Calculated properties

DFT-PBEsol run on Zr2SrBaO6 (Amm2) finished: theoretical bandgap energy = 3.21 eV
GW (G0W0@PBEsol) run on GeSi2 (P-3m1) finished: theoretical bandgap energy = 0.89 eV
HSE06@PBE run on ZnMgO2 (P-4m2), +3.6% shear strain between [100] and [001] finished: theoretical bandgap energy = 3.82 eV; vs lab value: ZnMgO2 (alloy, P63mc): band gap 4.5 eV (film)
LDA (VWN) run on Si3H (P-3m1), +2% biaxial strain in the (0001) plane, other dimensions held finished: theoretical bandgap energy = 0.77 eV
DFT-PBEsol run on Ge5Si9 (C2), +1.6% biaxial strain in the (001) plane finished: theoretical bandgap energy = 0.36 eV
DFT-HSE06 run on Ga3CdZn2Sc3O12 (Cm) finished: theoretical bandgap energy = 3.94 eV
GW (G0W0@PBE) run on Cd2SrAs2 (P-3m1) finished: theoretical bandgap energy = 0.73 eV
revPBE run on NiPt2Fe (P4/mmm), +2% uniaxial strain along [001] finished: theoretical bandgap energy = 0.00 eV
DFT-r2SCAN run on AlScY2N4 (R-3m), +0.5% biaxial strain in the (10-10) plane finished: theoretical bandgap energy = 0.70 eV
DFT (LDA) run on 3R-moly disulfide finished: theoretical bandgap energy = 0.72 eV
HSE06@PBE run on InAl2BP4 (P3m1) finished: theoretical bandgap energy = 0.94 eV
rSCAN run on Ba2SnTiO6 (P4/mmm), started as Pmmm finished: theoretical bandgap energy = 2.16 eV